formula & symmetry & case & theory & remark & result & experimental value \\
\hline
Mg2ZnO3 & Cmc21 & (100) surface, 4.9 Å film & MACE-MPA-0 (machine-learned potential) & - & surface energy 1.38 J/m2 & - \\
Na2PdS2 & Cmc21 & O substituting for S (5-fold site), 1 in 20 & PBEsol & - & calculated widest gap near the Fermi level 0.919 eV; calculated gap between filled and empty levels 0.919 eV & - \\
LaYCu2O2Te2 & P4mm & As substituting for Te (site 1 of 2), 1 in 8 & r²SCAN & - & lattice constant a 4.066 Å; lattice constant c 9.334 Å; mean distance from the doped site to its 4 nearest neighbours 2.422 Å; change in volume per atom -1.349 % & - \\
monoclinic Ga$_{6}$AlP$_{2}$As$_{5}$ & Cm & silicon atom occupying a phosphorus lattice site (next to 1 Al and 3 Ga), 1 in 6 & r²SCAN+rVV10 & - & substitution energy 2.00 eV & - \\
orthorhombic CuAsSe (100) surface & Pnma & 5.8 Å film & PBEsol & - & density of states within about 0.2 eV of the Fermi level 0.089 states/eV per atom & - \\
Ti2NbAl3 & Cmmm & neutral Al-on-Nb antisite, 36-atom cell & r²SCAN & - & density of states within about 0.4 eV of the Fermi level 0.607 states/eV per atom & - \\
monoclinic Ba$_{2}$Sc$_{2}$CuAgSe$_{6}$ & Pm & - & PET-OMat-S+D3(BJ) (machine-learned potential) & - & formation energy -1.47 eV/atom & - \\
monoclinic SnI$_{2}$O$_{6}$F$_{2}$ & P2$_{1}$ & 2D sheet, 2 layers & HISS & - & calculated band gap 5.59 eV & bulk SnI2O6F2 (P21): band gap = 4.08 eV \\
Mg3RhAg2 & P4/mmm & (101) surface, 9.1 Å film & r²SCAN & - & density of states within about 0.2 eV of the Fermi level 0.340 states/eV per atom & - \\
HfTaSe2Te2 & P-1 & neutral Te vacancy (next to 1 Hf and 2 Ta), 24-atom cell, from the pure elements & r²SCAN+D3(BJ) & - & formation energy 2.35 eV & - \\
Ti2W5 & Fmmm & - & r²SCAN & - & lattice constant a 3.170 Å; lattice constant b 4.509 Å; lattice constant c 31.38 Å & - \\
Fe2PtNi & I4/mmm & Zn substituting for Fe, 1 in 16 & r²SCAN & - & density of states within about 0.4 eV of the Fermi level 0.583 states/eV per atom; spin polarisation near the Fermi level -58.33 %; largest spin moment on one atom 3.173 μB & - \\
trigonal TlCdAsBr$_{6}$ (11$\bar{2}$0) surface & P312 & 10.4 Å film & r²SCAN & - & mean distance to the nearest neighbour 2.597 Å; distance between the film's outermost nuclei 12.06 Å; shortest distance between two atoms 2.355 Å & - \\
triclinic KMnCl$_{3}$ & P$\bar{1}$ & neutral manganese vacancy, 30-atom cell & r²SCAN & - & net spin moment of the cell 3 μB; largest spin moment on one atom 4.406 μB & - \\
cubic Ga$_{4}$PBi$_{3}$ & P$\bar{4}$3m & - & PBEsol & - & bulk modulus 49 GPa & - \\
Sr2Pt3AuGe4 & P-4m2 & In substituting for Au, 1 in 4 & r²SCAN+SOC & - & density of states within about 0.4 eV of the Fermi level 0.407 states/eV per atom & - \\
MoPd2 & Cmcm & (100) surface, 12.3 Å film & LDA & - & density of states within about 0.2 eV of the Fermi level 1.061 states/eV per atom & - \\
TaFeSi & Pnma & (100) surface, 6.1 Å film & HSE06 & - & magnetic moment 0.88 μB/atom & - \\
TiNbW₄N₆ & Pmm2 & phosphorus atom occupying a nitrogen lattice site (P_N) (site 1 of 4), 1 in 12 & r²SCAN & - & density of states within about 0.4 eV of the Fermi level 0.403 states/eV per atom & - \\
rhombohedral Mg$_{2}$Ga$_{3}$AlO$_{8}$ & R3m & neutral antisite magnesium on the gallium sublattice, 28-atom cell, from the pure elements & r²SCAN & - & formation energy 0.75 eV & - \\
trigonal Mo$_{2}$Se$_{3}$Te & P3m1 & neutral selenium vacancy (site 1 of 3), 24-atom cell, from the pure elements & LDA & doubtful: it includes the strain energy of another functional's geometry & formation energy 3.53 eV & - \\
rhombohedral ZrS$_{2}$ & R$\bar{3}$m & 2D sheet, 1 layer & HSE06+D3 & - & mean distance to the nearest neighbour 2.559 Å; height between the outermost atoms 2.877 Å; lattice constant a 3.666 Å & - \\
hexagonal RhNi$_{3}$ (0001) surface & P6$_{3}$/mmc & 8.2 Å film & PBEsol & - & magnetic moment 0.80 μB/atom & - \\
rhombohedral Ba$_{3}$W$_{2}$O$_{9}$ & R$\bar{3}$c & - & HSE06+BSE & - & binding energy of the lowest direct exciton 1.273 eV; energy of the lowest bright exciton 4.099 eV; refractive index at 589 nm with excitons 2.110 & - \\